RbFeF4 in P4/mmm (+1% biaxial strain in the (001) plane) was studied in r²SCAN, where its elastic strain energy equals 1.591 meV per atom and its average in-plane stress (σ_xx + σ_yy)/2 (tensile > 0) equals 1.544 GPa.

sinoite (disilicon dinitride oxide) (-1.2% biaxial strain in the (010) plane) was studied in GGA-PBEsol, where its elastic strain energy equals 3.661 meV per atom and its average in-plane stress (σ_xx + σ_yy)/2 (tensile > 0) equals -3.859 GPa.

Within SevenNet-0 (machine-learned potential), RbAgF3 in Pm-3m (-0.5% uniaxial strain along [111]) is found to have an elastic strain energy of 0.035 meV per atom and a uniaxial tensile stress (negative in compression) of -0.126 GPa.

TaNiSi2 in P4/mmm was studied in GGA-PBEsol, where its mass per unit volume equals 9.331 g cm⁻³, its nearest-neighbor distance averaged over all atoms equals 2.613 Å, its unit-cell parameter a equals 3.874 Å, its cell parameter along the c axis equals 3.508 Å and its mean Ta-site bond distance (CN = 12) equals 2.655 Å.

Within GGA-PBE, WNb2 in P-3m1 is found to have an atomic volume of 17.3 Å3/atom.

hcp zinc was studied in PET-OMat-S (machine-learned potential), where its atomic volume equals 15.1 Å3/atom. Experimentally, it has a volume of 15.21 Å³/atom (diffraction).

GeSi5N8 in R-3m (+1.6% biaxial strain in the (0001) plane) was studied in GFN1-xTB (tight binding), where its atomic volume equals 9.4 Å3/atom.

Ag2AuSn in F-43m was studied in r²SCAN, where its atomic volume equals 19.1 Å3/atom.

Pb8SSe7 in Amm2 (-1% uniaxial strain along [100]) was studied in rev-vdW-DF2, where its unit-cell parameter a equals 12.20 Å, its b-axis lattice constant equals 8.685 Å, its cell parameter along the c axis equals 8.689 Å, its mass per unit volume equals 8.088 g cm⁻³, its nearest-neighbor distance averaged over all atoms equals 3.028 Å and its shortest S–neighbor distance in the first coordination shell equals 2.979 Å.

Within GGA-PBEsol, Cu3SbS3 in R3c (remark: doubtful) is found to have a m_e* of 0.53 m₀.

PbBiFeTiO6 in Imm2 (+2% biaxial strain in the (001) plane) was studied in GGA-PBEsol (remark: doubtful), where its orientationally averaged effective hole mass (harmonic average) equals 1.767 m₀.

cubic silicon nitride (-1% biaxial strain in the (001) plane) was studied in HSE06@PBE, where its calculated electronic band gap equals 4.63 eV. Measurements on unstrained Si3N4 (cubic spinel, Fd-3m) find a band gap of 4.8 eV (powder, soft X-ray absorption and emission spectroscopy).

InGaAl2P4 in R3m (-0.75% uniaxial strain along [0001]) was studied in LDA (remark: doubtful), where its m_e* equals 0.16 m₀.

Within GGA-PBEsol, Co3NiSi8 in C2/m (-1% biaxial strain in the (001) plane) is found to have a unit-cell parameter a of 12.37 Å, a b-axis lattice constant of 3.725 Å, a cell parameter along the c axis of 6.572 Å, a mass per unit volume of 5.116 g cm⁻³, a nearest-neighbor distance averaged over all atoms of 2.286 Å and a shortest Ni–neighbor distance in the first coordination shell of 2.315 Å.

Within GLLB-SC, Ga2AlAs3 in P3m1 is found to have a calculated electronic band gap of 1.43 eV.

bct tin in I4/mmm was studied in GGA-PBE (remark: doubtful), where its atomic volume equals 27.9 Å3/atom. When it is measured, the volume is 29.51 Å³/atom (diffraction).